MgScV3O8 (Cc)
functional: PBE+U
unit-cell parameter a: 5.955 Å
unit-cell parameter b: 10.41 Å
unit cell dimension c: 9.607 Å
conventional unit cell angle β: 90.50 °

LaNO$_2$Ti (I2$_1$2$_1$2$_1$, No. 24)
functional: DFT (r2SCAN)
unit-cell parameter a: 5.615 Å
unit-cell parameter b: 5.631 Å
unit cell dimension c: 7.784 Å
crystal density: 6.282 g/cc
mean nearest-neighbour distance: 2.079 Å

Mn3Fe3Ge2 (P-6m2)
functional: DFT (PBEsol)
unit-cell parameter a: 5.086 Å
unit cell dimension c: 4.083 Å
crystal density: 8.670 g/cc
mean nearest-neighbour distance: 2.474 Å
minimum distance from Mn to its nearest neighbors: 2.441 Å
longest Mn–neighbour distance in the first coordination sphere: 2.646 Å

K$_2$PtSSe (Pmmm, No. 47), biaxial ε$_∥$ = -1.6%, (001) plane
functional: DFT (LDA)
unit-cell parameter a: 3.593 Å
unit-cell parameter b: 6.900 Å
unit cell dimension c: 9.434 Å
crystal density: 5.457 g/cc
mean nearest-neighbour distance: 2.707 Å
minimum distance from Pt to its nearest neighbors: 2.351 Å

AuBe5-type Ni$_5$Zr (F-43m, No. 216), biaxial ε$_∥$ = -1.2%, (111) plane
functional: DFT (PBE)
unit-cell parameter a: 6.672 Å
crystal density: 8.606 g/cc
mean nearest-neighbour distance: 2.471 Å
minimum distance from Ni to its nearest neighbors: 2.325 Å
longest Ni–neighbour distance in the first coordination sphere: 2.925 Å
lattice strain perpendicular to the (111) planes: 0.963 %
measured: unstrained Ni5Zr (F-43m): a = 6.71 Å (powder X-ray diffraction)

B1 CaSe
functional: DFT (PBE)
unit-cell parameter a: 5.965 Å
crystal density: 3.726 g/cc
mean nearest-neighbour distance: 2.982 Å
measured: a = 5.924 Å, density = 3.8 g/cm³ (cubic, 298 K)

Se$_2$W, sheet
functional: DFT (PBE)
unit-cell parameter a: 3.304 Å
unit-cell parameter b: 5.949 Å
mean nearest-neighbour distance: 2.558 Å
geometric thickness (center to center of the outermost atoms): 3.781 Å
minimum distance from W to its nearest neighbors: 2.528 Å
longest W–neighbour distance in the first coordination sphere: 2.801 Å

CSi (R3m, No. 160)
functional: DFT (PBEsol)
unit-cell parameter a: 3.081 Å
unit cell dimension c: 31.04 Å
crystal density: 3.130 g/cc
mean nearest-neighbour distance: 1.818 Å
measured: CSi (α (6H), P63mc): density = 3.2 g/cm³

ordered InP$_{0.6}$As$_{0.4}$ (R3m, No. 160)
functional: DFT (PBEsol)
unit-cell parameter a: 4.216 Å
unit cell dimension c: 51.65 Å
crystal density: 5.117 g/cc
mean nearest-neighbour distance: 2.568 Å
minimum distance from P to its nearest neighbors: 2.547 Å
longest P–neighbour distance in the first coordination sphere: 2.568 Å

monoclinic CsHO$_4$S
functional: DFT (PBE)
unit-cell parameter a: 8.406 Å
unit-cell parameter b: 5.984 Å
unit cell dimension c: 11.31 Å
crystal density: 3.105 g/cc
mean nearest-neighbour distance: 1.584 Å
conventional unit cell angle β: 120.2 °
measured: a = 7.781, b = 8.147, c = 7.722 Å (single crystal, single-crystal X-ray diffraction, on the paper's own axes), density = 3.35 g/cm³

SnSSe (P2/m)
functional: PBE+D3(BJ)
unit-cell parameter a: 5.929 Å
unit-cell parameter b: 3.757 Å
unit cell dimension c: 6.490 Å
crystal density: 5.277 g/cc
mean nearest-neighbour distance: 2.638 Å
conventional unit cell angle β: 90.63 °

Ba3Ca (P63/mmc)
functional: DFT (r2SCAN)
unit-cell parameter a: 8.743 Å
unit cell dimension c: 7.226 Å
crystal density: 3.138 g/cc
mean nearest-neighbour distance: 4.333 Å
min. NN distance for Ca: 4.372 Å

NiPtSi$_2$ (Pmn2$_1$, No. 31)
functional: DFT (PBEsol)
unit-cell parameter a: 3.499 Å
unit-cell parameter b: 5.340 Å
unit cell dimension c: 5.754 Å
crystal density: 9.572 g/cc
mean nearest-neighbour distance: 2.345 Å
minimum distance from Ni to its nearest neighbors: 2.348 Å

CdPbSc$_4$ (P-6m2, No. 187), +1% axial strain in the [1-100] direction
functional: DFT (PBEsol)
unit-cell parameter a: 5.041 Å
unit cell dimension c: 6.183 Å
crystal density: 6.144 g/cc
mean nearest-neighbour distance: 2.953 Å
minimum distance from Pb to its nearest neighbors: 2.894 Å
longest Pb–neighbour distance in the first coordination sphere: 3.323 Å

GdRh3Hg3Ge4 (P-6m2)
functional: PBE+U
unit-cell parameter a: 7.854 Å
unit cell dimension c: 3.888 Å

Sb4TeSe (P-3m1), +2.25% uniaxial strain along [0001]
functional: DFT (PBEsol)
unit-cell parameter a: 4.135 Å
unit cell dimension c: 23.48 Å
crystal density: 6.626 g/cc
mean nearest-neighbour distance: 2.928 Å
minimum distance from Se to its nearest neighbors: 2.909 Å
longest Se–neighbour distance in the first coordination sphere: 3.181 Å

HfS$_8$Ta$_2$Zr (P2/m, No. 10), -3% axial strain in the [010] direction
functional: PBE+D3(BJ)
unit-cell parameter a: 6.043 Å
unit-cell parameter b: 3.343 Å
unit cell dimension c: 11.54 Å
crystal density: 6.328 g/cc
mean nearest-neighbour distance: 2.475 Å
minimum distance from S to its nearest neighbors: 2.463 Å

NbO$_5$Ta (Cmcm, No. 63), 4 GPa
functional: DFT (PBE)
unit-cell parameter a: 7.369 Å
unit-cell parameter b: 9.341 Å
unit cell dimension c: 7.454 Å
crystal density: 4.580 g/cc
mean nearest-neighbour distance: 1.897 Å
minimum distance from Ta to its nearest neighbors: 1.865 Å

HgS (P6$_3$mc, No. 186), biaxial ε$_∥$ = +1.5%, (0001) plane
functional: DFT (PBEsol)
unit-cell parameter a: 4.228 Å
unit cell dimension c: 13.41 Å
crystal density: 7.445 g/cc
mean nearest-neighbour distance: 2.563 Å
minimum distance from Hg to its nearest neighbors: 2.563 Å
longest Hg–neighbour distance in the first coordination sphere: 2.572 Å
measured: unstrained HgS (P3121): density = 8.09 g/cm³ (vermilion)

Co$_{10}$Fe$_3$Ni (P3m1, No. 156)
functional: DFT (PBEsol)
unit-cell parameter a: 2.454 Å
unit cell dimension c: 28.20 Å
crystal density: 9.206 g/cc
mean nearest-neighbour distance: 2.438 Å

C$_2$HfSi (P6$_3$mc, No. 186), biaxial ε$_∥$ = +0.8%, (0001) plane
functional: DFT (PBE)
unit-cell parameter a: 3.341 Å
unit cell dimension c: 11.16 Å
crystal density: 7.097 g/cc
mean nearest-neighbour distance: 1.985 Å
minimum distance from Si to its nearest neighbors: 1.903 Å
longest Si–neighbour distance in the first coordination sphere: 2.013 Å

CrN$_4$Nb$_2$W (Amm2, No. 38), biaxial ε$_∥$ = +1%, (001) plane
functional: DFT (PBEsol)
unit-cell parameter a: 2.898 Å
unit-cell parameter b: 5.649 Å
unit cell dimension c: 9.835 Å
crystal density: 9.853 g/cc
mean nearest-neighbour distance: 2.153 Å
minimum distance from N to its nearest neighbors: 2.142 Å

Pt$_4$S$_3$Se$_3$Te$_2$ (Pm, No. 6), -0.8% axial strain in the [010] direction
functional: DFT (PBEsol)
unit-cell parameter a: 5.097 Å
unit-cell parameter b: 3.719 Å
unit cell dimension c: 13.00 Å
crystal density: 9.223 g/cc
mean nearest-neighbour distance: 2.467 Å
minimum distance from Pt to its nearest neighbors: 2.389 Å

H$_2$Li$_2$Pd (I4/mmm, No. 139)
functional: DFT (PBEsol)
unit-cell parameter a: 3.055 Å
unit cell dimension c: 10.23 Å
crystal density: 4.255 g/cc
mean nearest-neighbour distance: 1.781 Å

Mg$_2$PdZn (P4/mmm, No. 123), -1% axial strain in the [110] direction
functional: DFT (PBEsol)
unit-cell parameter a: 3.191 Å
unit cell dimension c: 6.375 Å
crystal density: 5.639 g/cc
mean nearest-neighbour distance: 2.731 Å
minimum distance from Zn to its nearest neighbors: 2.805 Å
longest Zn–neighbour distance in the first coordination sphere: 3.191 Å

O$_8$Si$_2$SnZr (Amm2, No. 38), 1.5 GPa
functional: DFT (PBEsol)
unit-cell parameter a: 3.629 Å
unit-cell parameter b: 5.943 Å
unit cell dimension c: 11.85 Å
crystal density: 5.120 g/cc
mean nearest-neighbour distance: 1.858 Å
mean bond length between the Sn site and its 4 nearest neighbours: 1.961 Å

ErHo$_2$Mn$_4$Sn$_4$ (Immm, No. 71)
functional: DFT (PBE)
unit-cell parameter a: 4.463 Å
unit-cell parameter b: 7.332 Å
unit cell dimension c: 14.54 Å

OSTa (Pmn2$_1$, No. 31), 3 GPa
functional: DFT (PBEsol)
unit-cell parameter a: 3.088 Å
unit-cell parameter b: 5.624 Å
unit cell dimension c: 5.142 Å
crystal density: 8.518 g/cc
mean nearest-neighbour distance: 2.107 Å
minimum distance from S to its nearest neighbors: 2.353 Å

Al$_3$Pt$_2$ (P-3m1, No. 164)
functional: DFT (PBE)
unit-cell parameter a: 4.241 Å
unit cell dimension c: 5.228 Å
crystal density: 9.604 g/cc
mean nearest-neighbour distance: 2.528 Å
minimum distance from Pt to its nearest neighbors: 2.510 Å
longest Pt–neighbour distance in the first coordination sphere: 3.006 Å
measured: a = 4.209 Å (hexagonal); Al3Pt2 (phase not stated): density = 9.862 g/cm³ (phase stable below 1794 K, X-ray)

AlN$_3$Sc$_2$ (C2/m, No. 12), C2/m ordering, 50% unlike pairs
functional: DFT (r2SCAN)
unit-cell parameter a: 16.04 Å
unit-cell parameter b: 3.089 Å
unit cell dimension c: 5.384 Å
crystal density: 4.190 g/cc
mean nearest-neighbour distance: 2.132 Å
conventional unit cell angle β: 109.2 °

CNNbTa (P3m1, No. 156), biaxial ε$_∥$ = -0.5%, (0001) plane
functional: DFT (PBE)
unit-cell parameter a: 3.020 Å
unit cell dimension c: 5.512 Å
crystal density: 11.44 g/cc
mean nearest-neighbour distance: 2.211 Å
minimum distance from C to its nearest neighbors: 2.201 Å
longest C–neighbour distance in the first coordination sphere: 2.204 Å

O$_6$Pb$_2$TiZr (Pmm2, No. 25)
functional: DFT (PBE)
unit-cell parameter a: 4.034 Å
unit-cell parameter b: 7.987 Å
unit cell dimension c: 4.451 Å
crystal density: 7.520 g/cc
mean nearest-neighbour distance: 2.044 Å
min. NN distance for Pb: 2.488 Å